| crystal | symmetry | case | observed | theory | remark | atomic volume [Å³ per atom] |
|---|---|---|---|---|---|---|
| 3R-tungsten diselenide | R3m | - | WSe2 (P63/mmc): volume 20.15 Å³/atom (diffraction) | rVV10 | - | 21.4 |
| Ta<sub>3</sub>Fe<sub>2</sub> | I4/mmm | - | - | PET-OMat-S (machine-learned potential) | - | 15.5 |
| Sc<sub>4</sub>Os<sub>3</sub>Ru<sub>3</sub>Co<sub>2</sub> | R-3m | m/n superlattice, m = 2, n = 2 | - | MACE-MPA-0 (machine-learned potential) | - | 16.0 |
| Cu2InAlS2TeSe | P1 | 2 + 2 superlattice | - | PBEsol | - | 22.1 |
| VPdIr4 | C2/m | - | - | PBEsol | - | 13.9 |
| ZrTiNb<sub>4</sub>Cd<sub>2</sub> | P-4m2 | m/n superlattice, m = 1, n = 1 | - | r2SCAN | - | 18.8 |
| Nb<sub>2</sub>SeS | Pmm2 | m/n superlattice, m = 1, n = 1 | - | PBEsol | - | 16.3 |
| Ti<sub>6</sub>CN<sub>2</sub> | P-31m | - | - | PBEsol | - | 12.3 |
| CoNiAlSi<sub>2</sub> | P2/m | m/n superlattice, m = 1, n = 1 | - | r2SCAN | - | 12.3 |
| Ag<sub>2</sub>Cd<sub>2</sub>InGa | Pm | - | - | PBEsol | - | 19.3 |
| MnCo | Cmcm | - | - | MACE-MPA-0 (machine-learned potential) | - | 10.8 |
| ZrTiSi<sub>2</sub>O<sub>8</sub> | Pmma | m/n superlattice, m = 2, n = 2 | - | r2SCAN | - | 10.4 |
| ZrTaC<sub>2</sub> | R-3m | m/n superlattice, m = 2, n = 2 | - | PBEsol | - | 11.8 |
| SrCo<sub>2</sub>Ga<sub>2</sub> | Fddd | - | - | HSE06 | - | 18.1 |
| CdTeSe<sub>2</sub> | C2/m | - | - | SevenNet-0 (machine-learned potential) | - | 27.9 |
| zinc-blende cadmium selenide | F-43m | - | CdSe (P63mc): volume 28.05 Å³/atom (diffraction) | Stillinger-Weber (force field) | - | 27.7 |
| Cs<sub>2</sub>Al<sub>2</sub>BiAsH<sub>2</sub> | P3m1 | m/n superlattice, m = 1, n = 1 | - | r2SCAN | - | 27.5 |
| As2 Br2 Mo1 W1 | P3m1 | - | - | r2SCAN+rVV10 | - | 20.6 |
| ZrTiIr6 | Fm-3m | 1 + 1 superlattice | - | PBEsol | - | 14.7 |
| SrCaIr<sub>2</sub>O<sub>6</sub> | C2/m | m/n superlattice, m = 2, n = 2 | - | SevenNet-l3i5 (machine-learned potential) | - | 12.2 |
| AgPtCu<sub>2</sub> | P2/m | m/n superlattice, m = 1, n = 1 | - | PET-OMat-S (machine-learned potential) | - | 14.4 |
| bismuth selenochloride (BiSeCl) | P6<sub>3</sub>mc | - | - | LDA | - | 27.8 |
| Li<sub>2</sub>Cd<sub>2</sub>Ag | P4/n | m/n superlattice, m = 2, n = 2 | - | r2SCAN | doubtful | 17.9 |
| Ir<sub>2</sub>Co<sub>2</sub>SiGe | P4mm | m/n superlattice, m = 1, n = 1 | - | PET-OMat-S (machine-learned potential) | - | 13.1 |
| wurtzite gallium arsenide | P6<sub>3</sub>mc | - | GaAs (F-43m): volume 22.59 Å³/atom (diffraction) | MACE-MPA-0+D3(BJ) (machine-learned potential) | - | 22.9 |
| BaCaO₄ | #65 | superlattice with a 1 + 1 repeat | - | OFR2 | - | 14.3 |
| Hf2Sn | I4/mmm | - | - | MACE-MPA-0 (machine-learned potential) | - | 21.6 |
| 4H-tin diselenide | - | - | SnSe2 (P-3m1): volume 25.73 Å³/atom (diffraction) | PET-MAD-S 1.6+D3(BJ) (machine-learned potential) | - | 26.1 |
| NbVFe | P4/mmm | m/n superlattice, m = 1, n = 1 | - | LDA | - | 13.2 |
| AuIn<sub>2</sub> | P6<sub>3</sub>/mmc | - | AuIn2 (Fm-3m): volume 22.91 Å³/atom (diffraction) | HSE12s | - | 23.1 |
| InAlSb<sub>2</sub> | P6<sub>3</sub>mc | - | - | r2SCAN | - | 30.2 |
| Ti<sub>2</sub>MoCu | P4/mmm | - | - | PET-OMat-S (machine-learned potential) | - | 15.3 |